Simulation summary

| compound | symmetry | case | theory | remark | calculated minimum vertical band gap [eV] | experiment |
|---|---|---|---|---|---|---|
| ordered Hf<sub>0.5</sub>Zr<sub>0.5</sub>O<sub>2</sub> | I4<sub>1</sub>/a | - | HSE06@PBE | - | 6.358 | - |
| aluminum gallium oxide (AlGaO<sub>3</sub>) | R3c | ε<sub>biax</sub> = +3.6% in the (0001) plane | GW (G0W0 from PBEsol) | - | 5.550 | AlGaO3 (alloy, R-3c): band gap 6.45 eV (film, XPS energy-loss onset) |
| rutile HfO<sub>2</sub> | P4<sub>2</sub>/mnm | ε<sub>biax</sub> = +0.8% in the (001) plane | GW (G0W0 from PBE) | - | 5.703 | unstrained HfO2 (phase not stated): smallest direct gap 5.9 eV |
| lead tin selenide (Pb<sub>4</sub>SnSe<sub>5</sub>) | I4/mmm | - | HSEsol | - | 0.300 | - |
| Pb2ZrTiO6 | P4mm | - | HSE06 | - | 4.176 | - |
| ordered Zr<sub>0.5</sub>Ti<sub>0.5</sub>O<sub>2</sub> | Cmmm | ε<sub>biax</sub> = +3.6% in the (001) plane | WC | - | 2.315 | unstrained Zr0.5Ti0.5O2 (alloy, Pbcn): band gap 3.65 eV (diffuse reflectance at room temperature) |
| LaYAl2O6 | I-42m | - | AM05 | - | 3.636 | - |
| sodium lithium silver fluoride (Na<sub>2</sub>LiAg<sub>2</sub>F<sub>5</sub>) | Imm2 | at a pressure of 3 GPa | PBE | - | 1.379 | - |
| ordered KTa<sub>0.5</sub>Nb<sub>0.5</sub>O<sub>3</sub> | Fm-3m | - | PBEsol | - | 1.765 | - |
| BiSbAs<sub>2</sub>O<sub>8</sub> | Pm | +3% [001] uniaxial strain | rVV10 | - | 3.098 | - |
| strontium lanthanum aluminum oxide (SrLaAlO<sub>4</sub>) | I4mm | - | GW (G0W0 from PBE) | - | 5.298 | - |
| ordered Cd<sub>0.25</sub>Mg<sub>0.75</sub>S | P4mm | - | PBEsol | - | 0.521 | - |
| Li<sub>2</sub>ClF | P4/mmm | +1.5% [100] uniaxial strain | PBE | - | 6.609 | - |
| PbPdO2 | Imma | +1.5% uniaxial strain along [001] | r2SCAN | doubtful: the gap is so narrow that the bands may be crossed or inverted | 0.675 | - |
| ordered Ga<sub>0.75</sub>Al<sub>0.25</sub>Te<sub>0.125</sub>Se<sub>0.875</sub> | P3m1 | at a pressure of 8 GPa | r2SCAN | - | 1.448 | - |
| cadmium iodide (CdI<sub>2</sub>) | - | atomically thin sheet, both in-plane lattice constants changed by +2% | GLLB-SC | - | 4.155 | - |
| strontium gold oxide (SrAu<sub>2</sub>O<sub>4</sub>) | I4<sub>1</sub>/a | - | HSE06@PBE | - | 3.243 | - |
| ordered NaTa<sub>0.5</sub>Nb<sub>0.5</sub>O<sub>3</sub> | Pm | - | SCAN | - | 2.723 | - |
| Cd<sub>6</sub>S<sub>5</sub>Se | P3m1 | - | PW91 | - | 0.860 | - |
| lead platinum selenide (PbPtSe<sub>4</sub>) | - | atomically thin sheet, at the lattice parameters of SnPtSe<sub>4</sub> | r2SCAN | doubtful: the gap is so narrow that the bands may be crossed or inverted | 0.582 | - |
| SiO<sub>2</sub> | I4<sub>1</sub>/amd | - | r2SCAN | - | 7.508 | SiO2 (P42/mnm): optical gap 8.75 eV (single crystal, 290 K, optical absorption threshold) |
| InGaZnO4 | R3m | -3% uniaxial strain along [0001] | PBE0 | - | 3.963 | unstrained InGaZnO4 (R-3m): band gap 3.5 eV (single crystal) |
| ordered In<sub>0.5</sub>Ga<sub>0.5</sub>N | P3m1 | -1.5% [11-20] uniaxial strain | PBEsol+D3(BJ) | - | 0.284 | In0.5Ga0.5N (alloy, wurtzite, P63mc): band gap 1.75 eV (film, 295 K, optical absorption) |
| h-WO<sub>3</sub> | P6/mmm | at a pressure of 8 GPa | SCAN | - | 1.799 | WO3 (P21/c) at ambient pressure: smallest direct gap 3.5 eV (direct optical gap, photoelectrochemical) |
| CaCO3 | Pnma | +1.6% biaxial strain in the (001) plane, other dimensions held | AM05 | - | 4.778 | - |
| Ti<sub>3</sub>SiO<sub>8</sub> | P2/m | - | PBEsol | - | 1.473 | - |
| Sn3S4Se2 | P3m1 | +1.2% biaxial strain in the (0001) plane | HSE06@PBE | - | 1.819 | - |
| GeSi7 | Cm | at 1.5 GPa | HSE06 | - | 1.529 | - |
| ordered CuAl<sub>0.5</sub>Ga<sub>0.5</sub>O<sub>2</sub> | P-3m1 | ε<sub>biax</sub> = -1% in the (0001) plane | PW91 | - | 2.002 | - |
| zinc-blende InP | F-43m | - | GW (G0W0 from PBE) | - | 1.036 | band gap 1.35 eV (sphalerite, at Γ) |
| vacancy-ordered double perovskite Cs2SnCl6 | Fm-3m | +1.5% biaxial strain in the (001) plane | GLLB-SC | - | 5.067 | unstrained Cs2SnCl6 (Fm-3m): optical gap 4.39 eV (powder, UV-vis absorption edge) |
| titanium oxide (TiO<sub>2</sub>) | Fd-3m | ε<sub>biax</sub> = -2.25% in the (110) plane | GLLB-SC | - | 5.769 | unstrained TiO2 (anatase, I41/amd): smallest direct gap 3.98 eV (experiment quoted from earlier work) |